[DFT-r2SCAN] NaAg2AlF6 [R-3]: nearest-neighbour bond length d(Al–F) = 1.81 Å, nearest-neighbour bond length d(Na–F) = 2.23 Å, nearest-neighbour bond length d(Ag–F) = 2.40 Å
[r2SCAN+rVV10] orthorhombic C₄H₂₄B₂MgN₄ [P2₁2₁2]: stiffness coefficient c11 = 30.9 GPa, stiffness coefficient c12 = 6.6 GPa, stiffness coefficient c13 = 11.9 GPa, stiffness coefficient c22 = 30.1 GPa, stiffness coefficient c23 = 8.6 GPa, stiffness coefficient c33 = 31.4 GPa
[DFT-r2SCAN] tetragonal protactinium uranium sulfide (PaUS₄) [I4₁/amd]: ⟨V_Bader⟩(Pa) = 18.9 Å3, ⟨V_Bader⟩(U) = 19.8 Å3, ⟨V_Bader⟩(S) = 25.1 Å3
[DFT-r2SCAN] SrSnO3 [P21/c]: electric field gradient V_zz at Sr = -9.53 ×10²¹ V/m², EFG asymmetry (Sr) = 0.91, magnitude of e²qQ/h at the Sr site = 70.3 MHz, highest Sr NQR frequency = 10.9 MHz, electric field gradient V_zz at Sn = -14.4 ×10²¹ V/m², EFG asymmetry (Sn) = 0.66; vs lab value: SrSnO3 (Pnma): field gradient asymmetry 0.73 (for Sr, by nuclear magnetic resonance), quadrupole coupling 31.6 MHz (for Sr, for ⁸⁷Sr, by nuclear magnetic resonance)
[DFT-r2SCAN] tetragonal intermetallic NiIr [I4₁/amd]: shear elastic modulus = 143 GPa, Young modulus = 370 GPa, Poisson coefficient = 0.29, mass density = 16.8 g/cm^3, bulk modulus B = 294 GPa, universal anisotropy index A^U = 0.51
[r2SCAN+rVV10] rhombohedral Y₈PdGe₃Te₄ [R3̄m]: Y 4d orbital occupancy per atom = 2.0, Y 4d-band center vs. E_F (occupied states) = -2.67 eV, Pd 4d orbital occupancy per atom = 9.3, Pd 4d-band center vs. E_F (occupied states) = -3.49 eV, Ge 4s orbital occupancy per atom = 1.4, Ge 4s-band center vs. E_F (occupied states) = -8.15 eV
[r2SCAN+rVV10] rhombohedral bismuth chromium selenide (BiCrSe₂) [R3̄m]: magnitude of e²qQ/h at the Cr site = 4.00 MHz, highest Cr NQR frequency = 2.00 MHz, electric field gradient V_zz at Se = 10.4 ×10²¹ V/m², EFG asymmetry (Se) = 0.00
[r2SCAN+rVV10] monoclinic C₆H₆ClN₅ [P2₁]: E_hull = 275 meV per atom, E_coh = 4.78 eV atom⁻¹, mass density = 1.60 g/cm^3
[DFT-r2SCAN] beta-Ag2Te [P21/c]: optical dielectric constant (real part, 633 nm) = 15, imaginary permittivity ε″ at 633 nm = 12
[DFT-r2SCAN] orthorhombic intermetallic V₃Co₅ [Cmmm]: volume-specific absorption cross-section σ_abs/V of a small sphere in H₂O (400–700 nm) = 8.3 μm²/μm³, volume-specific absorption cross-section σ_abs/V of a small sphere in H₂O (700–1350 nm) = 3.4 μm²/μm³
[DFT-r2SCAN] Ba5YO6 [C2/m]: volume-specific absorption cross-section σ_abs/V of a small sphere in H₂O (400–700 nm) = 1.4 μm²/μm³, volume-specific absorption cross-section σ_abs/V of a small sphere in H₂O (700–1350 nm) = 26 μm²/μm³
[r2SCAN+U] triclinic Rb₂Co[B₆O₇(OH)₆]₂·4H₂O [P1̄]: B 2p orbital occupancy per atom = 1.1, B 2p-band center vs. VBM (occupied states) = -5.90 eV, O 2p orbital occupancy per atom = 5.0, O 2p-band center vs. VBM (occupied states) = -4.01 eV
[DFT-r2SCAN] tetragonal intermetallic ScMg₄Ag₅ [P4/mmm]: interband ε_2 at 0.5 eV = 109, interband ε_2 at 0.75 eV = 38, interband ε_2 at 1 eV = 17, interband ε_2 at 1.25 eV = 12, interband ε_2 at 1.5 eV = 11, interband ε_2 at 2 eV = 12
[DFT-r2SCAN] Mn2Co2NiRhAl2 [P-4m2]: DOS at E_F = 0.30 per eV per atom
[DFT-r2SCAN] NbIrCuGa [F-43m]: atomic volume = 14.6 Å³ per atom
[DFT-r2SCAN] Ti5CuSn3 [P63/mcm]: 3d-projected local density of states at the Fermi level per eV per titanium atom = 0.98, 3d-projected local density of states at the Fermi level per eV per copper atom = 0.15, 5s-projected local density of states at the Fermi level per eV per tin atom = 0.007, 5p-projected local density of states at the Fermi level per eV per tin atom = 0.079
[DFT-r2SCAN] trigonal calcium neptunium titanium oxide (CaNpTiO₆) [P3̄1c]: effective mass of electrons = 13.00 m₀
[r2SCAN+rVV10] K2InSb [Pbcm]: optical dielectric constant (real part, 633 nm) = 9.4, imaginary permittivity ε″ at 633 nm = 7.6
[DFT-HSE06] monoclinic SnSO₄ [P2₁/c]: calculated E_g (direct) = 5.50 eV, calculated band gap in the presence of spin-orbit coupling = 5.46 eV, calculated direct band gap with SOC = 5.46 eV
[DFT-r2SCAN] rhombohedral silver ruthenium fluoride (AgRuF₆) [R3̄]: effective mass of electrons = 6.50 m₀
[DFT-r2SCAN] TiTaNb4 [C2/m]: plasma energy = 6.28 eV, RMS Fermi velocity = 4.14 ×10⁵ m/s, λ × ρ_0 = 5.55 ×10⁻¹⁶ Ω m², minimum unscreened plasma frequency = 5.19 eV, highest plasma frequency ω_p in any direction = 6.88 eV, product of resistivity and electron mean free path along the most favourable axis = 4.61 ×10⁻¹⁶ Ω m²
[DFT-HSE06] Co3Ga [Immm]: calculated bandgap energy = 0.00 eV
[DFT-r2SCAN] tetragonal intermetallic Sc₂Ni₂Pt [P4/mbm]: Sc 3d orbital occupancy per atom = 1.9, Sc 3d-band center vs. E_F (occupied states) = -2.55 eV, Ni 3d orbital occupancy per atom = 8.9, Ni 3d-band center vs. E_F (occupied states) = -2.07 eV, Pt 5d orbital occupancy per atom = 9.1, Pt 5d-band center vs. E_F (occupied states) = -3.37 eV
[r2SCAN+rVV10] monoclinic CsBa₂SnS₄Cl [P2₁/c]: ratio of bulk modulus to shear modulus = 2.28, longitudinal acoustic velocity = 3.56 km s⁻¹, shear wave velocity = 1.88 km s⁻¹, average acoustic velocity = 2.10 km s⁻¹, θ_Debye = 199 K, minimum lattice thermal conductivity = 0.42 W/m·K